Mn2C (P6_3/mmc) | TM | mean atomic volume 9 A^3/atom
K2SrSb2O7 (I4/mmm) | GGA-PBEsol | E_f -1.9 eV/atom
Au5Nb3 (P4/mmm) | GGA-PBEsol | calculated bandgap energy 0.0 eV
ScCdPS (R3m) | SCAN | average electron effective mass 0.27 mₑ
Ga2Y (Cmcm) | r²SCAN | density of states N(E) averaged over approximately EF ± 0.2 eV 0.493 states/eV per atom
Sn2HfS4Se2 (P-3m1) | r2SCAN+D3(BJ) | mean atomic volume 24 A^3/atom
Ca3SiO5 (I4/mcm) | r²SCAN | average electron effective mass 1.37 mₑ
CoCuCsS2 (I-4m2), +3% [001] uniaxial strain | MACE-MPA-0 (machine-learned potential) | mean atomic volume 22 A^3/atom
Y2Pt4PbGa (P-3m1) | BEEF-vdW | density of states N(E) averaged over approximately EF ± 0.4 eV 0.482 states/eV per atom
TaPb2ScO6 (P2_1/c) | GGA-PBEsol | bulk modulus B 169 GPa
Al6Se5S (P3m1) | TASK | calculated direct band gap 3.413 eV
GaB3N2P2, isolated sheet | HSE06 | calculated bandgap energy 2.6 eV
In2MgSe2Te2 (C2) | GGA-PBEsol (remark: doubtful) | static dielectric constant κ 11
spinel Ni3Se4, biaxially strained by +1% in the (001) plane | OFR2 | calculated bandgap energy 0.0 eV; vs measured: unstrained Ni3Se4 (C2/m): band gap = 0 eV (metallic, no gap)
OsCsF6 (R-3m), [1-100] axis strained by +1%, remaining dimensions unchanged | GGA-PBEsol | largest atomic spin magnetic moment 2.074 Bohr magnetons
SnCdK2Cl6 (R3) | PET-OMAD-S (machine-learned potential) | mean atomic volume 29 A^3/atom